First-principles data

compound	space group	method	result	experiment
La$_{4}$N$_{3}$O	Pm$\bar{3}$m	r2SCAN	mean atomic volume 18.2 Å^3/atom	-
CoOsRe$_{2}$	Cmcm	r2SCAN	net spin moment 0.00 μB per atom	-
Ga4GeSb2Te	I-42m	the study of doping limits (r2SCAN+rVV10, against HSE06's band edges)	CBM energy minus n-type Fermi-level pinning energy 0.57 eV; p-type doping limit above the VBM -0.05 eV; lower of the two doping limits, each measured into the gap from its band edge -0.05 eV	-
Li3Mg2Be2Al3S10	I-42d	r2SCAN	net spin moment 0.00 μB per atom	-
Sn$_{2}$Te$_{5}$	C2/m	r2SCAN+rVV10	shear modulus μ 11 GPa; Young modulus 29 GPa	-
BaPt4P6	C2/c	r2SCAN	compression modulus 150 GPa	-
MgN$_{3}$SrTa	Cmcm	HSE06	calculated minimum direct energy gap 2.39 eV	-
S$_{2}$W	P6$_{3}$/mmc	HSE06+D3	mean atomic volume 16.8 Å^3/atom	volume = 17.68 Å³/atom (diffraction)